Simulation summary

OsPtAs4 in No. 14, without spin polarization
functional: r²SCAN
ρ_calc: 10.36 g/cm^3
atomization energy per atom: 4.55 eV atom⁻¹
total density of states (TDOS) at EF: 0.19 per eV per atom

TlCu2PdO4 in No. 139
functional: HSE06+D3
formation energy: -0.56 eV atom⁻¹

Y4InN5 in R-3m
functional: r²SCAN
net magnetization: 0.00 μ_B/atom

InBi in No. 129
functional: GGA-PBE
formation energy: 0.00 eV atom⁻¹

Cu7PbSn in P4/nmm
functional: r²SCAN
net magnetization: 0.00 μ_B/atom

Rb3I2 in I4/m
functional: r²SCAN+rVV10
volume: 55.9 Å³ per atom

LiGeTaO5 in No. 15
functional: r²SCAN
volume: 12.5 Å³ per atom
observed: volume = 12.59 Å³/atom (diffraction)

Li2PdO3 in No. 12
functional: HSE06
computed band gap: 3.20 eV
observed: band gap = 2.29 eV (UV-vis diffuse reflectance)

MgZn2As2 in No. 164
functional: r²SCAN+rVV10
ρ_calc: 5.39 g/cm^3
energy relative to competing phases: -29 meV per atom
atomization energy per atom: 2.69 eV atom⁻¹

Li5Mn2BiP2 in No. 139
functional: r²SCAN+rVV10
volume: 16.9 Å³ per atom

Na2ZrBr6 in P-31m
functional: r²SCAN
ρ_calc: 3.75 g/cm^3
energy relative to competing phases: 35 meV per atom
atomization energy per atom: 3.44 eV atom⁻¹

HfIrSe4 in P2/m
functional: r²SCAN
volume: 23.6 Å³ per atom

Hg6B8O15 in P2/c, compare: mixture
functional: RPBE against the same mixture
RPBE formation energy with respect to the mixture of competing phases: -6 meV per atom

Ba2SiO4 in No. 44
functional: HSE06
computed lowest direct bandgap: 4.71 eV
ρ_calc: 4.43 g/cm^3
energy relative to competing phases: 146 meV per atom
observed: Ba2SiO4 (Pnma): density = 5.4 g/cm³

ordered Na0.2Li0.8F in No. 87
functional: HSE06
computed band gap: 10.60 eV

TaIr2 in P63/mmc
functional: r²SCAN
ρ_calc: 20.52 g/cm^3
energy relative to competing phases: 62 meV per atom
atomization energy per atom: 8.06 eV atom⁻¹
total density of states (TDOS) at EF: 0.54 per eV per atom